Computed values

PBE0 predicts that an Ag_Mg center in tetragonal MgLu2S4 (I4_1/amd) (1 in 4) has a calculated maximum gap around the Fermi energy of 2.675 eV and a calculated occupied-unoccupied gap of 0.000 eV.

HSE06@PBE gives a neutral Vac_O center (3-fold site) in monoclinic zinc tungstate (24-atom cell) a calculated maximum gap around the Fermi energy of 2.384 eV and a calculated occupied-unoccupied gap of 2.384 eV.

B3LYP predicts that a neutral Vac_Se center (site 2 of 3) in rhombohedral Mg4SSe3 (R3m) (32-atom cell) has a calculated maximum gap around the Fermi energy of 2.629 eV and a calculated occupied-unoccupied gap of 2.629 eV.

HSE06 predicts that a neutral Vac_Si center in tetragonal GeSi2N4 (I-42d) (28-atom cell) has a calculated maximum gap around the Fermi energy of 2.097 eV, a calculated occupied-unoccupied gap of 1.510 eV, a M_tot per cell of 4 Bohr magnetons and a largest on-site spin moment of 0.524 Bohr magnetons.

r2SCAN0 predicts that trigonal TiSn3Se8 (P-3m1) has a calculated maximum gap around the Fermi energy of 1.366 eV and a calculated occupied-unoccupied gap of 1.366 eV.

HSE06 gives an In_Ge center in hexagonal Ge3Si3N8 (P-6) (1 in 6) (remark: doubtful: the moment doesn't fit the electron count, so bands are partly filled on this k-mesh) a calculated maximum gap around the Fermi energy of 3.287 eV, a calculated occupied-unoccupied gap of 0.000 eV, a M_tot per cell of 0.747 Bohr magnetons and a largest on-site spin moment of 0.270 Bohr magnetons.

HSE06@PBE predicts that BaSnF4 (P4/nmm) has a calculated maximum gap around the Fermi energy of 4.372 eV and a calculated occupied-unoccupied gap of 4.372 eV.

PBE0@PBE gives a neutral Vac_S center in rhombohedral gallium(II) sulfide (GaS) (R-3m) (28-atom cell) a calculated maximum gap around the Fermi energy of 2.188 eV and a calculated occupied-unoccupied gap of 2.188 eV. In experiments on GaS (3-layer polytype, R-3m), the band gap is 2.55 eV (film, room-temperature photoluminescence).

HSE06@PBE gives rhombohedral GaAlO3 (R32) a calculated maximum gap around the Fermi energy of 5.511 eV and a calculated occupied-unoccupied gap of 5.511 eV. As measured, GaAlO3 (alloy, R-3c) has a band gap of 6.45 eV (film, XPS energy-loss onset).

revPBE predicts that a Pd_Hf center in anatase hafnium oxide (I4_1/amd) (1 in 10) has a calculated maximum gap around the Fermi energy of 2.387 eV and a calculated occupied-unoccupied gap of 1.555 eV. Measurements on HfO2 (phase not stated) find a band gap of 6.0 eV (gate oxide).

HSE06 predicts that a neutral Zn_Mg center in monoclinic MgZnSi2N4 (Pc) (32-atom cell) has a calculated maximum gap around the Fermi energy of 4.915 eV and a calculated occupied-unoccupied gap of 4.915 eV.

HSE06@PBE predicts that α-cesium chloride (Pm-3m) has a calculated maximum gap around the Fermi energy of 6.652 eV and a calculated occupied-unoccupied gap of 6.652 eV. In the lab, it shows a band gap of 8.2 eV.

HSE06@PBE predicts that a neutral Si-on-C antisite (site 2 of 5) in 15R-SiC (R3m) (40-atom cell) (remark: doubtful) has a calculated maximum gap around the Fermi energy of 1.138 eV. In the lab, undoped SiC (15R, R3m) shows a band gap of 2.9 eV (300 K).

HSE06+D3(BJ)-ATM gives a neutral Vac_Sr center in monoclinic SrTiGeO5 (P2_1/c) (32-atom cell) a calculated maximum gap around the Fermi energy of 2.457 eV, a calculated occupied-unoccupied gap of 1.770 eV and a largest on-site spin moment of 0.676 Bohr magnetons.

WC gives a Se_N center in ferroelectric sodium nitrite (1 in 8) a calculated maximum gap around the Fermi energy of 0.987 eV and a calculated occupied-unoccupied gap of 0.587 eV. As measured, undoped NaNO2 (Imm2) has an optical gap of 3.22 eV (77 K, optical absorption onset).

HSE06@PBE gives orthorhombic InGa5As6 (Pmm2) a calculated maximum gap around the Fermi energy of 0.904 eV and a calculated occupied-unoccupied gap of 0.904 eV.

HSE06+D3(BJ) gives a Ga_Cd center (next to 4 Te) in orthorhombic Mg2Cd2STe3 (Pmm2) (1 in 8) a calculated maximum gap around the Fermi energy of 1.534 eV and a largest on-site spin moment of 0.106 Bohr magnetons.

PBEsol+D3(BJ) predicts that a neutral Sb_P center in tetragonal Al4PSbAs2 (I-4) (32-atom cell) has a calculated maximum gap around the Fermi energy of 0.926 eV and a calculated occupied-unoccupied gap of 0.926 eV.

optB88-vdW predicts that Sb substituting for Se (site 2 of 2) in Cd2Zn2Se3Te (Pmm2) (1 in 12) has a calculated maximum gap around the Fermi energy of 0.254 eV and a calculated occupied-unoccupied gap of 0.000 eV.

HSE06+D3(BJ) predicts that tetragonal calcium fluoride (CaF2) (I4/mmm) (under +1% of biaxial strain in the (001) plane) has a calculated maximum gap around the Fermi energy of 9.028 eV and a calculated occupied-unoccupied gap of 9.028 eV. In experiments on unstrained CaF2 (fluorite, Fm-3m), the band gap is 12.0 eV.

PBEsol predicts that rhombohedral AlBN2 (R3m) has a calculated maximum gap around the Fermi energy of 3.034 eV and a calculated occupied-unoccupied gap of 3.034 eV.

GFN1-xTB (tight binding) gives monoclinic Ge2Si3 (Cm) a calculated maximum gap around the Fermi energy of 0.344 eV and a calculated occupied-unoccupied gap of 0.344 eV.

HSEsol predicts that a neutral Vac_C center (6-fold site) in rhombohedral aluminum carbide (under +1.5% of biaxial strain in the (0001) plane, 49-atom cell) (remark: doubtful) has a calculated maximum gap around the Fermi energy of 0.811 eV. Experimentally, undoped Al4C3 (R-3m) has a band gap of 2.3 eV (single crystal, optical absorption).

PBE0@PBE predicts that a neutral S_Se center in monoclinic HfSSe (P2/m) (24-atom cell) has a calculated maximum gap around the Fermi energy of 1.943 eV and a calculated occupied-unoccupied gap of 1.943 eV.